First-principles data

[r2SCAN meta-GGA] Ag₂BeSiS₄ (space group I4̄, no. 82): density = 4.14 g/cm3, formation energy ΔE_cp relative to the most competing phases = -3 meV/atom, cohesive energy E_c = 3.91 eV atom⁻¹
[r2SCAN meta-GGA] γ′-Ni₃Al: incompressibility = 203 GPa [observed: bulk modulus = 171 GPa]
[r2SCAN+U] pyr-FeF₃ (remark: without scattering by spins): lattice thermal conductivity along the a axis at 300 K from the Boltzmann transport equation with r2SCAN+U = 5.02 W/(m·K), lattice thermal conductivity along the b axis at 300 K (BTE, r2SCAN+U) = 5.02 W/(m·K), r²SCAN+U Boltzmann transport lattice thermal conductivity κ_lat along [001] at 300 K = 5.02 W/(m·K), largest principal value of the r2SCAN+U BTE lattice thermal conductivity tensor at 300 K = 5.02 W/(m·K), r2SCAN+U BTE mean phonon thermal conductivity at 300 K neglecting phonon-isotope scattering = 5.02 W/(m·K)
[r2SCAN+rVV10] Hf₄AlC₂ (space group P6₃/mmc, no. 194): ΔE_f = -0.77 eV atom⁻¹
[HSEsol] CaFe2O4-type CaGa₂O₄: V/N = 10.0 Å³/atom [observed: CaGa2O4 (P21/c): volume = 13.29 Å³/atom (diffraction)]
[r2SCAN meta-GGA] Mg₂PdIn (space group F4̄3m, no. 216): shear modulus = 20 GPa, modulus of elasticity in tension = 56 GPa
[r2SCAN+rVV10] Ga₃Se (space group R3̄m, no. 166): shear modulus = 32 GPa, modulus of elasticity in tension = 80 GPa
[Boltzmann equation in r2SCAN] AgZn₃InS₅ (space group P1, no. 1): off-diagonal fraction κ_OD/κ_L at 300 K (BTE, r2SCAN) = 4.00 %, κ_L,max/κ_L,min at 300 K (r2SCAN, BTE) = 1.19, 300 K lattice thermal conductivity (LTC) in the lowest-κ direction from r2SCAN Boltzmann transport calculations = 3.62 W/(m·K), r2SCAN Boltzmann-equation mean phonon linewidth relative to frequency at 300 K = 1.80 %, average lattice thermal conductivity at 300 K from the Boltzmann transport equation with r2SCAN = 3.89 W/(m·K)
[r2SCAN+rVV10] Zn₂BeO₃ (space group Imm2, no. 44): incompressibility = 171 GPa
[Boltzmann equation in PET-MAD, on a structure that the potential relaxed and DFT didn't] Ba₄Ta₂O₉ (space group P321, no. 150), temperature: 300: coherence fraction κ_C/κ_L at 300 K (MLIP, BTE) = 42.99 %, τ_4ph⁻¹/τ_tot⁻¹ for heat-carrying phonons at T = 300 K (machine-learned potential, Boltzmann equation) = 16.0 %, phonon mean free path at 50% cumulative lattice thermal conductivity at 300 K (BTE, machine-learning potential) = 16.5 nm, lattice thermal conductivity along the a axis at 300 K from the Boltzmann transport equation with a machine learning interatomic potential = 0.91 W/(m·K), MLIP-based phonon thermal conductivity in the b direction at 300 K from Boltzmann transport theory = 0.91 W/(m·K), c-axis κ_lat at 300 K from Boltzmann transport with a machine-learned force field = 0.99 W/(m·K)
[r2SCAN meta-GGA] antifluorite K₂O (space group Fm3̄m, no. 225): incompressibility = 33 GPa
[HSE06 hybrid DFT] Ho₃ScO₆ (space group Ia3̄, no. 206) (remark: 4f levels left out): calculated minimum direct band gap = 5.38 eV, calculated band gap with SOC = 5.35 eV
[r2SCAN meta-GGA] FeB (space group Cmcm, no. 63): maximum on-site magnetic moment = 2.00 μ_B, volume magnetization μ_0M = 1.39 T, magnitude of the spin polarization at the Fermi level = 48 %, energy change from FM to the most stable non-FM ordering = 40 meV per magnetic atom [observed: FeB (Pnma): ordered moment = 1.1 μB (for Fe, 4 K, magnetisation), saturation moment per atom = 0.56 μB (extrapolated to 0 K)]
[derived from first-order quasi-harmonic phonons in HSE06 (with r2SCAN's k-mesh correction)] MgAl₂GeN₄ (space group Pmn2₁, no. 31): adiabatic-to-isothermal elastic relaxation strength at 300 K with the HSE06 hybrid functional = 2.50 parts per thousand
[HSE06 hybrid DFT] BiAs₂S₄ (space group P1, no. 1): calculated minimum direct band gap = 1.95 eV, calculated band gap with SOC = 1.36 eV
[r2SCAN meta-GGA] BaSn₂ (space group P6₃/mmc, no. 194): density = 6.50 g/cm3, formation energy ΔE_cp relative to the most competing phases = 128 meV/atom, cohesive energy E_c = 3.42 eV atom⁻¹, density of states at the Fermi energy = 0.39 per eV per atom